Computed values

crystal & symmetry & system & lab value & theory & remark & result \\
\hline
Zn2SeTe & P3m1 & - & - & GGA-PBEsol & without LO-TO splitting & ω$_{max}$(Γ) 214 1/cm \\
Ruddlesden-Popper Rb$_3$Cd$_2$Cl$_7$ & - & - & - & GGA-PBEsol & - & lowest zone-center optical phonon frequency (negative if imaginary) 26.51 1/cm; ⟨ε$_∞$⟩ 3.077; n$_∞$ (orientational average) 1.754; birefringence n$_∥$ − n$_⊥$ relative to the optic axis -0.027 \\
Hf2 Mo1 S4 Se4 Ta1 & C2/m, No. 12 & - & - & r²SCAN+rVV10 & not the ground state & atomic volume 22.5 Å³/atom \\
NbIr & P4/mmm & -0.8% biaxial strain in the (110) plane & - & r²SCAN & without LO-TO splitting & ω$_{max}$(Γ) 208 1/cm \\
Au2 Ca1 & Imma, No. 74 & - & volume = 21.88 Å³/atom (diffraction) & r²SCAN & - & atomic volume 22.4 Å³/atom \\
Ca1 Sb2 Ti1 & R3m, No. 160 & - & - & HSE06 & - & electronic density of states near the Fermi level (within about 0.2 eV) 0.284 states/eV per atom; mean magnitude of the group velocity on the Fermi surface 4.671 10⁵ m/s \\
LaCoSi3 & Fmm2 & - & - & r²SCAN & - & electronic density of states near the Fermi level (within about 0.4 eV) 0.342 states/eV per atom \\
Fr1 S2 Sc1 & P6$_3$/mmc, No. 194 & - & - & HSE06 & - & calculated minimum direct band gap 3.060 eV; directionally averaged hole effective mass (harmonic mean) 0.592 m_0; Voigt–Reuss–Hill shear modulus 29.75 GPa; E$_{VRH}$ 74.32 GPa; elastic constant C$_{11}$ 89.78 GPa; elastic constant C$_{12}$ 30.07 GPa \\